Calculated properties

Formula; Space group; System; lab value; Functional; Remark; Result
Al2AsSb; P-4m2, tetragonal; -; -; PBE; -; theoretical VBM–CBM gap 0.00 eV
TeMoN3F3; Cm; on the lattice of WMoN3F3; -; PBEsol; -; "average nearest-neighbor distance 1.677 Å; average distance from the Te site to its 6 nearest neighbors 2.347 Å"
PdNiSi2; Pmn2_1, orthorhombic; -; -; PET-OMat-S (machine-learned potential); -; "isotropic shear modulus μ (Hill approximation) 56.11 GPa; polycrystalline Young's modulus (Hill) 149.7 GPa"
Cd4SSe2Te; Pm, monoclinic; +0.75% uniaxial strain along [010]; -; Stillinger-Weber (force field); -; volume per atom 28.5 Å^3/atom
La3NbO7; Cmcm, orthorhombic; +2.4% uniaxial strain along [100], other dimensions held; -; LDA; -; "hole conductivity effective mass (directional harmonic mean) 1.958 m_0; strain energy per atom 6.483 meV/atom; applied uniaxial stress (σ > 0 for tension) 6.348 GPa"
GeSi2O6; C222; +1% biaxial strain in the (010) plane; -; PBEsol; -; "strain energy per atom 1.468 meV/atom; ⟨σ∥⟩ (tension positive) 1.758 GPa"
Mo4Se3Te5; Pm, monoclinic; -1% biaxial strain in the (001) plane; -; rev-vdW-DF2; -; "strain energy per atom 2.680 meV/atom; ⟨σ∥⟩ (tension positive) -1.764 GPa"
Rb3Na2Br5; I4/mmm; -; -; PBE+D3(BJ); -; volume per atom 36.0 Å^3/atom
VFeC; P3m1, trigonal; +0.8% uniaxial strain along [0001]; -; PBEsol; doubtful; spin polarization ratio near the Fermi energy 14.62 %
SrInVO4; I4mm, tetragonal; -; -; PBEsol; -; volume per atom 12.9 Å^3/atom
LuSi2TaO8; I-4m2, tetragonal; -; -; MACE-MPA-0 (machine-learned potential); -; volume per atom 11.1 Å^3/atom
CuHfN2; P3m1, trigonal; -4.5% uniaxial strain along [0001], other dimensions held; -; rSCAN; -; "density of electronic states g(E) within roughly 0.2 eV on either side of the Fermi level 0.793 states/eV per atom; Fermi velocity averaged over the Fermi surface 2.739 10⁵ m/s"
In4AlP5; R3m, rhombohedral; +2% uniaxial strain along [0001], other dimensions held; Al0.2In0.8P (P63mc): band gap 1.8 eV (nanostructure, 300 K, broad cathodoluminescence peak assigned to the shell); PBEsol; -; theoretical VBM–CBM gap 0.72 eV
ScVZn2; P4/mmm, tetragonal; -; -; SevenNet-l3i5 (machine-learned potential); -; "C44 75.01 GPa; ν_VRH 0.374"
SiSn; Pmma, orthorhombic; -2% uniaxial strain along [010]; -; GFN1-xTB (tight binding); without LO-TO splitting; highest-frequency Γ mode without LO–TO splitting 460 1/cm
Ba2ZrSnO6; P4/mmm, tetragonal; -; -; PBEsol; -; formation energy from the elements -2.90 eV atom⁻¹